[r2SCAN+U+rVV10] Cu2FeAlRh2O7 (R3m): calculated electronic band gap = 0.80 eV
[r2SCAN meta-GGA] Ca2GaN3Sn (P2_1/c): average volume per atom = 14.8 A^3/atom
[HSE06 hybrid DFT] CaTe (calcium telluride) (P6_3/mmc): calculated electronic band gap = 2.47 eV; vs measured: CaTe (Fm-3m): optical gap 4.1 eV
[r2SCAN+rVV10] BiCrMg2 (Cmcm): average volume per atom = 21.7 A^3/atom